V3GaC (space group Cmcm, No. 63) / DFT-PBEsol / cell volume per atom 11.9 Å³ per atom
LaAgGa2Al (space group I-4m2) / PET-OMat-S (machine-learned potential) / cell volume per atom 20.8 Å³ per atom
RhNiSi3Ge (space group P2/m) / PET-OMat-S (machine-learned potential) / bulk modulus K 143 GPa
Ba3NiRu2Ir3As6 (space group F222), +2.4% biaxial strain in the (100) plane / MACE-MPA-0 (machine-learned potential) / cell volume per atom 22.6 Å³ per atom
Mn3Ga (space group P63/mmc, No. 194) / r²SCAN+rVV10 / density of states within about 0.2 eV of the Fermi energy 0.826 states/eV per atom / spin polarization around the Fermi energy -52.59 % / max. atomic spin moment m_s 3.551 μ_B; vs lab value: Mn3Ga (I4/mmm): ordered moment 2 μB (powder, for Mn, neutron diffraction)
OsSn2 (space group I4/mcm, No. 140), uniaxial strain ∥ [100]: -3% / OFR2 / density of states within about 0.2 eV of the Fermi energy 0.661 states/eV per atom
HfNb2WC4 (space group R3m, No. 160) / PET-OMAD-S (machine-learned potential) (remark: without LO-TO splitting) / highest-frequency Γ mode without LO–TO splitting 683 1/cm
ordered Ga0.5Al0.5As (space group P3m1, No. 156), lattice fixed to that of InAlAs2 / GW (G₀W₀@r²SCAN) / theoretical band gap E_g 1.08 eV
VWTi2C4 (space group R-3m, No. 166) / MACE-MPA-0 (machine-learned potential) (remark: without LO-TO splitting) / highest-frequency Γ mode without LO–TO splitting 699 1/cm
Fe4CoPdAu2 (space group I4/mmm, No. 139), lattice fixed to that of Fe4CoPdNi2 / DFT-PBEsol / density of states within about 0.2 eV of the Fermi energy 0.612 states/eV per atom / spin polarization around the Fermi energy -39.88 % / max. atomic spin moment m_s 2.511 μ_B
YAg2Si2 (space group I4/mmm, No. 139) / DFT-PBEsol / single-crystal elastic constant C33 191.8 GPa / single-crystal elastic constant C44 72.01 GPa / Voigt-Reuss-Hill Poisson ratio ν_VRH 0.281 / speed of sound (longitudinal, polycrystalline) 5.319 km/s / transverse sound velocity v_t of the polycrystalline aggregate 2.935 km/s / elastic Debye temperature θ_D 372.6 K
AgCuNiSn (space group Pmmm, No. 47) / DFT-r2SCAN / volumetric mass density 9.686 g/cm3 / mean NN distance 2.663 Å / a 3.469 Å / unit cell dimension b 4.040 Å / c-axis length 4.266 Å / Ni-site bond length averaged over the 12 nearest neighbours 2.783 Å